Computed values

1. cubic LiIrIn2 intermetallic (Fm-3m): PET-OMat-S (machine-learned potential) E_form -0.33 eV per atom
2. tetragonal ordered Zn0.5Hg0.5La2Se4 (I-4): DFT (PBE) hole effective mass (harmonic mean over directions) 0.813 m₀
3. trigonal Co10NiIr intermetallic (P3m1): DFT (PBE) cell volume per atom 11.3 Å³ per atom
4. monoclinic ruthenium cobalt nickel silicide (RuCo2NiSi8) (P2/m), biaxial ε∥ = +1%, (001) plane: DFT (PBEsol) cell volume per atom 13.3 Å³ per atom
5. rhombohedral LiPd intermetallic (R-3m): DFT (PBEsol) E_form -0.39 eV per atom
6. trigonal AuBBrN (P3m1), lattice parameters set to AuBNCl values: DFT (r2SCAN) computed energy band gap 0.00 eV
7. tungsten telluride (WTe2), nanosheet, biaxially strained in plane by +1%: DFT (r2SCAN) E_vac − E_VBM 4.92 eV
8. NaCl-type BaO: rSCAN computed lowest direct bandgap 2.358 eV; vs lab value: smallest direct gap 3.98 eV (NaCl type, single crystal, 2 K, direct gap at X point)
9. beta-Li3O4P: PET-OMAD-S (machine-learned potential) cell volume per atom 9.7 Å³ per atom; vs lab value: volume 9.72 Å³/atom (diffraction)
10. Li5PS4Cl2 (Amm2): PBE0@PBE computed energy band gap 4.57 eV
11. tetragonal lanthanum nickel tin oxide (La2NiSnO6) (P4/mmm), lattice parameters set to La2NiGeO6 values: DFT (PBEsol) mean distance to the closest neighbouring atom 2.033 Å, ⟨dNN⟩ (Sn site, 6-fold coordination) 1.934 Å
12. trigonal C2GePb3 (P3m1): DFT (PBE) cell volume per atom 23.6 Å³ per atom
13. Ti2Al3C4 (P63/mmc), -0.5% biaxial strain in the (11-20) plane: DFT (PBE) average DOS within approximately ±0.4 eV of the Fermi level 0.164 states/eV per atom, energy difference ΔE with respect to the unstrained lattice 0.692 meV per atom, mean biaxial stress (tension positive) -1.971 GPa
14. rhombohedral ordered InTe0.5Se0.5 (R3m): PBE+D3(BJ) cell volume per atom 31.8 Å³ per atom
15. orthorhombic FePd2Pt intermetallic (Pmmm): r2SCAN+rVV10 magnetic moment 1.06 Bohr magnetons per atom
16. rhombohedral lithium bismuth oxide (LiBiO3) (R-3c), under 5 GPa: DFT (PBEsol) computed lowest direct bandgap 0.967 eV; vs lab value: LiBiO3 (Pccn) at ambient pressure: optical gap 1.7 eV (diffuse reflectance)
17. orthorhombic palladium nickel silicide (Pd3Ni3Si2) (Pmmm): DFT (PBEsol) cell volume per atom 12.2 Å³ per atom
18. BaHgTe2 (R-3m): revPBE computed lowest direct bandgap 0.312 eV
19. rhombohedral ordered Na0.5Li0.5NbO3 (R3), biaxial ε∥ = +2.4%, (0001) plane: DFT (PBEsol) unit-cell parameter a 5.464 Å, c 13.62 Å, theoretical density 4.409 g cm⁻³, mean distance to the closest neighbouring atom 1.968 Å, smallest first-neighbour distance of niobium 1.888 Å, first-shell Nb bond distance (max.) 2.122 Å
20. orthorhombic GePbPt2 (Pmn21): DFT (LDA) cell volume per atom 18.4 Å³ per atom
21. orthorhombic barium bismuth nickel oxide (BaBiNiO4) (Pnma): PBE+U magnetic moment 0.00 Bohr magnetons per atom
22. monoclinic AgAuPdSn intermetallic (Pm): DFT (PBEsol) average DOS within approximately ±0.2 eV of the Fermi level 0.386 states/eV per atom
23. orthorhombic Al2B2N3Sb (Amm2), under 6 GPa: DFT (PBEsol) computed energy band gap 0.00 eV
24. monoclinic Mo4HgPb intermetallic (C2/m), under 6 GPa: DFT (PBEsol) first-shell Hg bond distance (max.) 3.295 Å, volume change -3.027 %